{"formula": "rock-salt BrK", "sg": "Fm-3m", "lab value": "volume = 35.69 Å³/atom (diffraction)", "xc": "r2SCAN0", "volume [Å³/atom]": 35.9}
{"formula": "As2Ru2Sr", "sg": "I4/mmm", "xc": "HSEsol", "volume [Å³/atom]": 18.7}